Calculated properties

Formula & Space group & Theory & Result & measured \\
\hline
KTaO$_{3}$ & #65 & HSE06 hybrid DFT & calculated minimum vertical band gap 4.327 eV; hole effective mass (harmonic mean over directions) 2.038 m₀ & KTaO3 (Pm-3m): smallest direct gap = 4.15 eV (295 K, spectroscopic ellipsometry) \\
AgSbF$_{6}$ & #225 & DFT (PBEsol) & calculated minimum vertical band gap 1.210 eV & - \\
LaCN$_{2}$F & #63 & M05-2X & calculated minimum vertical band gap 6.655 eV & - \\
MgAl2GeO6 & R3 & HSE06 hybrid DFT & calculated minimum vertical band gap 6.569 eV & - \\